hexagonal diamond Si (space group P6_3/mmc), biaxial ε∥ = +1.5%, (0001) plane; CAM-B3LYP; calculated direct gap Eg,dir: 4.188 eV; strain energy: 6.600 meV/atom; direction-averaged in-plane stress σip (positive for tension): 3.638 GPa [observed: unstrained Si (Fd-3m): smallest direct gap 3.5 eV (approximate value)]
CaAl2La (space group Fm-3m); HSE06; density of states N(E) averaged over approximately EF ± 0.2 eV: 0.539 states/eV per atom; average vF: 6.355 10⁵ m/s
Ga3Al3P4As2 (space group P3m1); HSE06 (remark: doubtful: it includes the strain energy of another functional's geometry); formation enthalpy: -0.58 eV per atom
Li2AuSi (space group F-43m), lattice parameters set to Li2AuGe values; r2SCAN; average distance from each atom to its closest neighbor: 2.675 Å; mean Si-site bond distance (CN = 8): 2.675 Å
MnCr2Se4 (space group P-1); HSE06 (remark: doubtful); formation enthalpy: -0.92 eV per atom
Ce3SnO8 (space group Pm-3m); r2SCAN; formation enthalpy: -3.09 eV per atom
Hf2GaO (space group R3m); MACE-MPA-0 (machine-learned potential) (remark: doubtful: it relaxed to a cell whose proportions differ from the given one's by over 8%); min. optical phonon freq. at Γ (imag. as negative): 71.63 cm^-1
HgAl2Se2 (space group R-3m); r2SCAN; calculated band gap Eg: 1.72 eV
ordered RbIn0.5Ga0.5S2 (space group P2/m); SCAN (remark: doubtful: it includes the strain energy of another functional's geometry); formation enthalpy: -1.00 eV per atom
IrGe (space group Pnma); PBEsol; min. optical phonon freq. at Γ (imag. as negative): 68.66 cm^-1
ZnTe (space group P6422), +1.5% uniaxial strain along [0001]; HSE06; cell volume per atom: 26.3 Å³ per atom [observed: unstrained ZnTe (F-43m): volume 28.22 Å³/atom (diffraction)]
IrAgCu3 (space group Cm), +1.2% biaxial strain in the (001) plane; PET-OMAD-S (machine-learned potential); min. optical phonon freq. at Γ (imag. as negative): 54.93 cm^-1
L12 PdAu3 (space group Pm-3m); LDA+SOC (remark: doubtful: it includes the strain energy of another functional's geometry); energy relative to the Pmm2 phase: -29.29 meV/atom
LaPtAs (space group I4_1md), under biaxial strain of +3% in the (110) plane, other dimensions fixed; OFR2; calculated band gap Eg: 0.00 eV
CaF2 (space group Fm-3m), +3% biaxial strain in the (110) plane; N12; calculated direct gap Eg,dir: 7.880 eV [observed: unstrained CaF2 (Fm-3m): smallest direct gap 12.1 eV (far-UV reflectance)]
BaAgI3 (space group C2/m); vdW-DF3-opt2 (remark: doubtful: it includes the strain energy of another functional's geometry); formation enthalpy: -1.45 eV per atom